First-principles data

Crystal; Symmetry; Case; Method; Result; measured
TaNb2N3; R32; -1% biaxial strain in the (0001) plane; PBEsol; "length of lattice vector a 5.026 Å; lattice constant c 8.620 Å; ρ 10.80 g/cm^3; mean distance to the closest neighbouring atom 2.203 Å; distance from niobium to the closest atom in its first coordination shell 2.205 Å; maximum first-shell bond length around niobium 2.214 Å"; -
Ni5Gd; P6/mmm; +1.5% uniaxial strain parallel to [11-20]; PBEsol; "length of lattice vector a 4.823 Å; lattice constant c 3.888 Å; ρ 9.459 g/cm^3; mean distance to the closest neighbouring atom 2.455 Å; distance from nickel to the closest atom in its first coordination shell 2.384 Å; maximum first-shell bond length around nickel 2.449 Å"; "unstrained Ni5Gd (CaCu5 type, P6/mmm): density = 9.07 g/cm³ (X-ray density from lattice constants); unstrained Ni5Gd (P6/mmm): a = 4.912, c = 3.965 Å (X-ray diffraction)"